Computed values

Calculations on monoclinic Zn₂Hg₂S₂TeSe in Cm, monoclinic with PET-MAD-S 1.6+D3(BJ) (machine-learned potential) yield an atomic volume of 25.1 Å³/atom.

Calculations on rhombohedral NiPd₂Co₂ in R3m, rhombohedral with PET-OMat-S (machine-learned potential) yield an atomic volume of 12.8 Å³/atom.

With DFT (PBEsol), we obtain for tetragonal RhWTi₂ in P4/mmm, tetragonal an atomic volume of 14.9 Å³/atom.

Calculations on orthorhombic AlAg₃CuTi in Amm2, orthorhombic with PET-MAD-S 1.6 (machine-learned potential) yield an atomic volume of 15.7 Å³/atom.

Calculations on orthorhombic Ti₄Hf₂SiGeO₁₆ in Immm, orthorhombic with r2SCAN meta-GGA yield an atomic volume of 10.4 Å³/atom.

With r2SCAN meta-GGA, we obtain for triclinic Cd₃ZnAs₄O₁₄ in P1, triclinic an atomic volume of 13.3 Å³/atom.

Calculations on rhombohedral In₄CdAs₄Se in R3m, rhombohedral with r2SCAN meta-GGA yield an atomic volume of 28.6 Å³/atom.

Calculations on monoclinic Mo₂P₃ in C2/m, monoclinic with HSE06 hybrid DFT yield an atomic volume of 15.1 Å³/atom.

With r2SCAN meta-GGA, we obtain for RhPt2Cu8 in C2/m an atomic volume of 12.5 Å³/atom.

With HSE06 hybrid DFT, we obtain for rhombohedral LuYO₃ in R3c, rhombohedral an atomic volume of 14.1 Å³/atom.

Calculations on inverse trirutile V₂WO₆ with DFT (PBEsol) yield an atomic volume of 10.2 Å³/atom. In the lab, it shows a volume of 10.54 Å³/atom (diffraction).

With SevenNet-l3i5 (machine-learned potential), we obtain for orthorhombic RuCo₃Ni in Cmcm, orthorhombic an atomic volume of 11.4 Å³/atom.

With MACE-MPA-0 (machine-learned potential), we obtain for monoclinic Li₂TeS₃ in P2₁/c, monoclinic an atomic volume of 21.2 Å³/atom.

With r2SCAN meta-GGA, we obtain for monoclinic Ni₅CoTi₆ in C2/m, monoclinic an atomic volume of 13.5 Å³/atom.

With r2SCAN meta-GGA, we obtain for hexagonal Zn₄RhIrSi₂ in P6̄m2, hexagonal an atomic volume of 14.6 Å³/atom.

Calculations on CsRb2I3Br6 in C2/m with HSE06 hybrid DFT yield an atomic volume of 40.8 Å³/atom.